First-principles data

compound & space group & functional & V/N [A^3/atom] & lab value \\
\hline
(NSF3)15(NSeF3) & Cm & HSE06+D3 & 15.8 & - \\
Hf3Te2 & I4/mmm & r2SCAN+rVV10 & 24.8 & - \\
Mg7MoO4(O2)6 & P1 & r²SCAN & 9.8 & - \\
PtCdSi & P4/nmm & r²SCAN & 18.5 & - \\
KSrNb2O6 & P4/mmm & r2SCAN+rVV10 & 12.9 & - \\
Tl3NbSe4 & I-43m & r²SCAN & 31.5 & - \\
Pd2Al5 & C2/c & r²SCAN & 15.9 & - \\
Cs12BiHg12Sb11Se36 & Cm & HSEsol & 31.9 & - \\
Tb2MgGe2 & P4/mbm & r²SCAN & 22.4 & - \\
Sc6Mg2C & Fm-3m & r²SCAN & 21.9 & - \\
Sr2GdRuO6 & P2_1/c & r²SCAN & 13.9 & - \\
Co2PdNb4Te12 & C2/m & r2SCAN+rVV10 & 26.1 & - \\
Mg2Ag5Cd5 & C2/m & r²SCAN & 18.8 & - \\
CdZn3Se4 & I-42m & r²SCAN & 24.1 & - \\
CaV2O4 & Fddd & r2SCAN+U & 12.0 & CaV2O4 (Pnma): volume = 10.54 Å³/atom (diffraction) \\
zinc tungsten oxide & P2/c & r²SCAN & 11.0 & volume = 11.07 Å³/atom (293 K, diffraction) \\
Ag3Sn2Ge3P6 & I-43m & r²SCAN & 20.9 & volume = 20.26 Å³/atom (diffraction) \\
Pd17In4Se4 & I4/m & r²SCAN & 16.8 & - \\
La4Zn2N & C2/m & r²SCAN & 26.1 & - \\
Nb4O5 & P4_2/nmc & r2SCAN+rVV10 & 11.8 & volume = 11.83 Å³/atom (diffraction) \\
Ni6SnTeSe & I4mm & r2SCAN+rVV10 & 14.2 & - \\
SnSb2Te4 & R-3m & rev-vdW-DF2 & 32.6 & volume = 31.94 Å³/atom (diffraction) \\
TmMoO4F & P21/c & HSE & 13.5 & - \\
Ga4GeSb2Te & I-4 & HSE06+D3 & 26.6 & - \\
Ca3Ni8Pt & R-3m & r²SCAN & 14.6 & - \\
double perovskite Sr2NdTaO6 & - & r²SCAN & 14.8 & volume = 14.67 Å³/atom (diffraction) \\
TlIn5S6 & P2_1/m & r²SCAN & 25.7 & - \\
Mg8Sn8BiSb15 & C2 & HSEsol & 33.9 & - \\
pyrite-type zinc diselenide & - & LDA & 19.6 & - \\
CoSO4·H2O & C2/c & r2SCAN+U & 9.8 & volume = 9.86 Å³/atom (diffraction) \\
In2SeS & P3m1 & rev-vdW-DF2 & 32.7 & - \\
Ag8Zn3CoSc4F28 & P-1 & r²SCAN & 13.8 & - \\